Computed values

Compound  Space group  System  Theory  Remark  Result  expt.
InGaAlN$_{3}$  P3m1  (11$\bar{2}$0) face, thickness t = 6.6 Å  LDA  -  electron affinity χ 4.70 eV  -
SrMg2N2  P-3m1  neutral Sr interstitial, 30-atom cell  r²SCAN  doubtful: the moment doesn't fit the electron count, so bands are partly filled on this k-mesh  total spin magnetic moment of the cell 1.125 μB; largest atomic spin magnetic moment 0.038 μB  -
Zn$_{2}$SSe  Cm  neutral vacancy on the S sublattice (V$_{S}$) (site 1 of 3), periodic cell with 36 atoms  GGA-PBEsol  -  avg. 1NN radial relaxation around the defect (+ outward, − inward) -0.153 angstrom; maximum host-atom displacement Δr$_{max}$ 0.648 angstrom  -
MoPb$_{2}$  P6$_{2}$22  (0001) face, thickness t = 7.6 Å  r²SCAN  -  vacuum work function 3.77 eV  -
alpha-cristobalite SiO$_{2}$  -  (001) face, thickness t = 5.2 Å  HSE06@PBE  -  valence band maximum below the vacuum level 8.98 eV  SiO2 (amorphous): ionisation energy 9.4 eV
MgHgS$_{2}$  P4/mmm  (110) face, thickness t = 16.3 Å  LDA  doubtful: it includes the strain energy of another functional's geometry  surface energy σ 0.55 J m⁻²  -
cubic Cs$_{3}$AlF$_{6}$  Fm$\bar{3}$m  -  HSE06@PBE  -  theoretical largest spacing between adjacent energy levels near the Fermi level 8.679 eV; theoretical HOMO-LUMO gap 8.679 eV  -
Zr$_{6}$CN$_{5}$  C2/m  -  r²SCAN  -  density ρ 7.113 g/cm3; mean nearest-neighbor separation 2.284 angstrom; unit cell dimension a 14.20 angstrom; lattice parameter b 3.262 angstrom; lattice parameter c 6.517 angstrom; interaxial angle β in the conventional cell 103.3 degrees  -
CrSiTe$_{3}$  R$\bar{3}$  nanosheet, 2 ML  HSE  doubtful: the step to a band edge, which was taken from another method's bands, may not hold here  theoretical energy band gap 1.05 eV  bulk CrSiTe3 (layered rhombohedral R-3): band gap 0.4 eV (single crystal, 300 K, UV-visible absorption)
Mg3Ru2  P4132  -  PET-MAD-S 1.6 (machine-learned potential)  -  V/N 16.4 Å³/atom  volume 16.63 Å³/atom (diffraction)
Ta2MoCN2  Amm2  -  SevenNet-l3i5 (machine-learned potential)  -  K$_{0}$ 331 GPa  -
WMoTe4  Pm  sheet, 2 layers  PBE+D3(BJ)  -  total DOS at the Fermi energy 0.186 states/eV per atom  -
SrRu2As2  I4/mmm  -  r²SCAN  -  D(E) averaged from about 0.2 eV below to about 0.2 eV above E$_{F}$ 0.317 states/eV per atom  -
paracostibite (CoSbS)  -  (001) face, thickness t = 5.8 Å  GGA-PBEsol  -  vacuum work function 4.66 eV  -
ZrTiN$_{2}$Cl$_{2}$  P2/m  nanosheet, 1-layer-thick film  PET-OMAD-S+D3(BJ) (machine-learned potential)  -  cleavage energy 0.45 J m⁻²  -
TiWO4  P-421m  (001) surface, 11.6 Å film  GGA-PBEsol  -  total DOS at the Fermi energy 0.506 states/eV per atom  -
Ge$_{4}$Si  I$\bar{4}$m2  neutral vacancy on the Ge sublattice (V$_{Ge}$) (site 2 of 5), 50-atom supercell, Si-rich conditions  optB88-vdW  doubtful: it includes the strain energy of another functional's geometry  defect formation energy 2.37 eV  -
NbWN2Cl2  Cm  -  PBE+D3(BJ)  -  theoretical energy band gap 0.00 eV  -
Ta2Hf6TeSSe14  -  neutral Hf vacancy defect (Vac_Hf) (site 3 of 4) in a sheet, 24-atom cell  GGA-PBE  -  D(E) averaged from about 0.4 eV below to about 0.4 eV above E$_{F}$ 0.280 states/eV per atom  -
InGaN$_{2}$  R3m  neutral antisite Ga on the In sublattice (Ga$_{In}$), periodic cell with 28 atoms  PBE0@PBE  -  theoretical largest spacing between adjacent energy levels near the Fermi level 1.957 eV; theoretical HOMO-LUMO gap 1.957 eV  In0.5Ga0.5N (alloy, wurtzite, P63mc): band gap 1.75 eV (film, 295 K, optical absorption)
In$_{3}$PAsSb  Imm2  (100) face, thickness t = 8.6 Å  LDA  -  surface energy σ 0.61 J m⁻²  -
hexagonal-diamond Ge  P63/mmc  (0001) surface, 16.7 Å film, hydrogen-capped  RPBE  -  vacuum work function 4.26 eV  -
LaY$_{5}$Nb$_{2}$O$_{14}$  C2/m  -  rSCAN  doubtful: it includes the strain energy of another functional's geometry  mixing enthalpy with respect to Cmcm La$_{3}$NbO$_{7}$ and Cmcm Y$_{3}$NbO$_{7}$ -17.98 meV per atom  -
In$_{2}$AlGaAs$_{3}$Sb  Pmm2  -  GGA-PBEsol  -  density ρ 5.218 g/cm3; mean nearest-neighbor separation 2.543 angstrom; unit cell dimension a 4.236 angstrom; lattice parameter b 8.454 angstrom; lattice parameter c 5.978 angstrom; mean Ga–neighbor distance (4 nearest neighbors) 2.560 angstrom  -